{"compound": "Sm2(CN2)3", "space_group": "C2/m, monoclinic", "method": "r²SCAN", "formation energy [eV per atom]": -0.9}
{"compound": "TcSb2", "space_group": "Pnnm, orthorhombic", "method": "r²SCAN", "magnetic moment [μB per atom]": 0.3}
{"compound": "In3Se4", "space_group": "R-3m", "system": "compare: mixture", "method": "BEEF-vdW against the same mixture relaxed again", "energy in BEEF-vdW above the mixture of its competing phases [meV per atom]": 35}
{"compound": "Sc2GeSe4", "space_group": "Fd-3m, cubic", "method": "HSE06", "computed least direct gap [eV]": 1.30, "computed band gap with spin-orbit coupling [eV]": 1.22}
{"compound": "Bi2TeO6", "space_group": "Cmce, orthorhombic", "system": "Ge substituting for Te", "method": "r²SCAN, against HSE06's band edges", "defect's acceptor level, above the valence-band top [eV]": 0.89, "defect's deepest level, from the nearer band edge [eV]": 0.89}
{"compound": "LiCu7", "space_group": "Fm-3m, cubic", "system": "(111) face", "method": "r²SCAN", "adsorption energy of whole H2O in r2SCAN [eV]": -0.68}
{"compound": "GeRu3O8", "space_group": "Immm, orthorhombic", "method": "PBEsol", "bulk modulus [GPa]": 263}
{"compound": "Sc2Ti3Ge4", "space_group": "P21/c, monoclinic", "system": "(11-3) face", "method": "r²SCAN", "surface energy [J/m²]": 1.7}
{"compound": "VTe2", "space_group": "C2/m, monoclinic", "method": "r²SCAN+rVV10", "volume [Å³ per atom]": 26, "lab value": "volume = 24.47 Å³/atom (diffraction)"}
{"compound": "antiperovskite Sc3InN", "space_group": "Pm-3m", "method": "RPA on RPBE's orbitals, for r²SCAN's lowest face", "surface energy by the RPA [J/m²]": 1.56}
{"compound": "KCaI3", "space_group": "Cmcm, orthorhombic", "system": "(130) face", "method": "r²SCAN", "surface energy [J/m²]": 0.2}
{"compound": "Ba2Cu2ThS5", "space_group": "C2/m, monoclinic", "method": "r²SCAN+rVV10", "magnetic moment [μB per atom]": 0.0}
{"compound": "CdS", "space_group": "P63mc", "system": "(11-20) surface", "method": "r²SCAN", "ionization energy [eV]": 6.2, "lab value": "CdS (phase not stated): ionisation energy = 7.26 eV (photothreshold)"}
{"compound": "YMoN3", "space_group": "C2/c, monoclinic", "system": "neutral N vacancy, under nitrogen-rich conditions", "method": "r²SCAN", "formation energy [eV]": 2.6}
{"compound": "LiGaGe2Se6", "space_group": "Cc, monoclinic", "method": "r²SCAN", "magnetic moment [μB per atom]": 0.0}
{"compound": "BaPd2Bi2", "space_group": "P21/m, monoclinic", "system": "(100) face", "method": "r²SCAN", "work function [eV]": 3.7}
{"compound": "Pa2Ir6B", "space_group": "Fm-3m, cubic", "method": "PBEsol", "formation energy [eV per atom]": -0.8}
{"compound": "Nb4CoSi", "space_group": "P4/mcc", "system": "(211) surface", "method": "r²SCAN", "remark": "on (211), next to Nb", "barrier to splitting adsorbed N2 in r2SCAN [eV]": 0.87}
{"compound": "ZnBeGe2N4", "space_group": "I-4, tetragonal", "method": "HSE06 with spin-orbit coupling where it matters, over all directions", "electron effective mass [electron masses]": 0.28}
{"compound": "V5Ge3B", "space_group": "P63/mcm, hexagonal", "system": "(0001) face", "method": "r²SCAN", "work function [eV]": 3.8}
{"compound": "Pt2AuIn4", "space_group": "R-3m", "system": "(0001) surface", "method": "PET-MAD, on structures that it relaxed and DFT didn't", "remark": "on (0001), next to In and Pt", "barrier to splitting gaseous H2 by a learned potential, which relaxed the structures [eV]": 0.733, "transition-state energy for splitting H2 by a learned potential, which relaxed the structures [eV]": 0.73, "energy of H2's fragments side by side by a learned potential, which relaxed the structures [eV]": 0.04}
{"compound": "Sc2TiO5", "space_group": "Cmc21, orthorhombic", "system": "gap: HSE06, wavelength: 589, thickness: 500", "method": "r²SCAN with independent particles and HSE06's gap, at 589 nm", "refractive index at 589 nm, if that lies below the direct gap": 2.06, "birefringence at 589 nm, if that lies below the direct gap": 0.045}
{"compound": "half-Heusler TmNiSb", "method": "r²SCAN", "density [g/cm³]": 9.52, "energy above competing phases [meV/atom]": -125}
{"compound": "Ag2CdZn3Ga2S8", "space_group": "P1, triclinic", "method": "r²SCAN", "formation energy [eV per atom]": -0.8}